We ran SevenNet-l3i5 (machine-learned potential) on TiZnGe (space group #187) (remark: without LO-TO splitting) and found that its highest optical phonon frequency at Γ is 262 cm^-1.

We ran PET-OMAD-S (machine-learned potential) on Sr$_{3}$NF$_{3}$ (space group #221) (remark: without LO-TO splitting) and found that its highest optical phonon frequency at Γ is 310 cm^-1.

We ran HISS on BaPt$_{2}$Zn$_{2}$ (space group #139) and found that its theoretical bandgap energy is 0.00 eV.

We ran r2SCAN meta-GGA on ordered Mg$_{0.75}$Hg$_{0.25}$O (space group #44) and found that its crystallographic density D$_{x}$ is 5.589 g cm⁻³, its ⟨d$_{NN}$⟩ is 2.039 Å, its a is 3.550 Å, its unit-cell parameter b is 8.923 Å, its unit-cell parameter c is 6.332 Å and its avg. NN distance at the Hg site (5 neighbors) is 2.282 Å.

We ran r2SCAN meta-GGA on In3Ga2Al2P7 (space group R3m) and found that its lowest ω$_{opt}$(Γ) (< 0 if imaginary) is 38.28 cm^-1.

When BaGe$_{2}$Te$_{3}$ (space group #164) is calculated with GGA-PBEsol, the lowest ω$_{opt}$(Γ) (< 0 if imaginary) is -25.69 cm^-1.

When Sr2RuGa (space group R3m) (+1.5% biaxial strain in the (0001) plane) is calculated with MS-PBEl, the V/N is 34.2 Å³ per atom.

When unstrained SnCl2 (Pnma) is measured, the band gap is 3.9 eV (300 K, diffuse reflectance). We ran DFT-LDA on SnCl2 (space group C2/m) (-1.2% biaxial strain in the (100) plane) and found that its theoretical bandgap energy is 1.74 eV.